Computed values

Task: estimate the r2SCAN+rVV10 result for MoZn4In8Sn3Sb15O (Pm).
Answer: calculated band gap 0.00 eV

Task: estimate the HSE06 hybrid DFT result for AcP (P6<sub>3</sub>/mmc).
Answer: calculated band gap 0.59 eV

Q: What does HSE06 hybrid DFT give for IrSi<sub>3</sub>As<sub>3</sub> (Cm)?
A: The calculated band gap is 1.60 eV.
Measurements on it find a band gap of 1.2 eV (powder, diffuse reflectance).

Task: estimate the HSE06+D3 result for La<sub>2</sub>SeS<sub>2</sub> (Pnma).
Answer: calculated band gap 1.32 eV

Task: estimate the r2SCAN+rVV10 result for LaNbO<sub>4</sub> (C2/c).
Answer: calculated band gap 4.08 eV
As measured, LaNbO4 (monoclinic fergusonite, C2/c) has a band gap of 4.35 eV (powder, UV-vis diffuse reflectance).

Task: estimate the r2SCAN+rVV10 result for low-temperature phase MnBi (P63/mmc).
Answer: calculated band gap 0.00 eV
Experimentally, MnBi (P63/mmc) has a band gap of 0 eV (low-temperature phase, NiAs type, metallic, no gap).

Task: estimate the r2SCAN+rVV10 result for AlTi<sub>2</sub>Se<sub>4</sub> (C2/m).
Answer: calculated band gap 0.00 eV

Q: What does DFT (PBEsol) give for Rh4Hg2Zn3H (I4/mmm)?
A: The calculated band gap is 0.00 eV.

Task: estimate the G0W0 with spin-orbit coupling result for Ba<sub>4</sub>V<sub>2</sub>O<sub>8</sub>Te (R-3m).
Answer: calculated band gap 3.77 eV

Q: What does HSE06 hybrid DFT give for LaBeB<sub>5</sub> (P4mm)?
A: The calculated band gap is 0.00 eV.

Q: What does HSE06 hybrid DFT give for Ga<sub>2</sub>S<sub>3</sub> (R-3m)?
A: The calculated band gap is 0.87 eV.
As measured, Ga2S3 (Cc) has a band gap of 3.2 eV.

Task: estimate the HSE06 hybrid DFT result for Li<sub>2</sub>MgSnSe<sub>4</sub> (I-42m).
Answer: calculated band gap 2.52 eV
Measurements on Li2MgSnSe4 (orthorhombic) find a band gap of 2.62 eV.

Task: estimate the HSE06 hybrid DFT result for Pb15RhS32 (C2).
Answer: calculated band gap 0.49 eV

Q: What does HSE06 hybrid DFT give for Bi2MgO6 (P-31m)?
A: The calculated band gap is 1.84 eV.
Experimentally, Bi2MgO6 (trirutile, P42/mnm) has a band gap of 1.66 eV (powder, UV-Vis diffuse reflectance).

Q: What does HSE06 hybrid DFT give for CuZr<sub>2</sub>N<sub>3</sub> (R-3m)?
A: The calculated band gap is 2.40 eV.

Task: estimate the r2SCAN meta-GGA result for KCu<sub>3</sub>Zr<sub>2</sub>O<sub>6</sub> (C2/m).
Answer: calculated band gap 2.33 eV

Task: estimate the HSE06 hybrid DFT result for Sn2NbO4 (P42/m).
Answer: calculated band gap 1.74 eV

Q: What does r2SCAN meta-GGA give for Zr<sub>3</sub>N<sub>4</sub> (C2/m) (spin-unpolarized)?
A: The calculated band gap is 0.79 eV.
In the lab, Zr3N4 (cubic Th3P4 type, I-43d) shows a band gap of 1.6 eV (direct; spectroscopy combined with theory, soft X-ray spectroscopy).

Task: estimate the r2SCAN+rVV10 result for AsN (P6<sub>3</sub>mc).
Answer: calculated band gap 1.56 eV

Task: estimate the r2SCAN meta-GGA result for Cd<sub>2</sub>Ti<sub>4</sub>N<sub>3</sub> (P6<sub>3</sub>mc).
Answer: calculated band gap 0.00 eV

Q: What does HSE06 hybrid DFT give for In<sub>2</sub>TeSe<sub>4</sub> (I4/m)?
A: The calculated band gap is 2.05 eV.

Q: What does HSE06 hybrid DFT give for Na<sub>3</sub>Y<sub>4</sub>AgSe<sub>6</sub>S<sub>2</sub> (P2/m)?
A: The calculated band gap is 2.45 eV.

Q: What does r2SCAN meta-GGA give for ordered NiGa<sub>0.5</sub>Al<sub>0.5</sub> (P4/mmm)?
A: The calculated band gap is 0.00 eV.

Task: estimate the r2SCAN+U result for CrSb<sub>2</sub>O<sub>6</sub> (P-3).
Answer: calculated band gap 1.50 eV

Task: estimate the HSE06 hybrid DFT result for TlZn<sub>2</sub>RhSe<sub>4</sub> (P-3m1).
Answer: calculated band gap 1.29 eV

Task: estimate the r2SCANh result for orthorhombic InVO<sub>4</sub>.
Answer: calculated band gap 4.55 eV

Q: What does r2SCAN+rVV10 give for Cs<sub>2</sub>LiSbBr<sub>6</sub> (Fm-3m)?
A: The calculated band gap is 2.61 eV.

Task: estimate the HSE06 hybrid DFT result for MgNiHfTi<sub>3</sub>O<sub>10</sub> (P2/m).
Answer: calculated band gap 3.55 eV

Q: What does DD-r2SCANH with spin-orbit coupling give for LiHg2InS4 (I-4)?
A: The calculated band gap is 2.19 eV.

Q: What does G0W0 with spin-orbit coupling give for Al<sub>2</sub>W<sub>3</sub>N<sub>6</sub> (P6<sub>3</sub>/mcm)?
A: The calculated band gap is 0.91 eV.

Q: What does HSE06 hybrid DFT give for KB<sub>4</sub>C<sub>2</sub>N<sub>3</sub> (Amm2)?
A: The calculated band gap is 2.64 eV.

Q: What does r2SCAN meta-GGA give for Nb<sub>11</sub>VB<sub>12</sub> (Pm)?
A: The calculated band gap is 0.00 eV.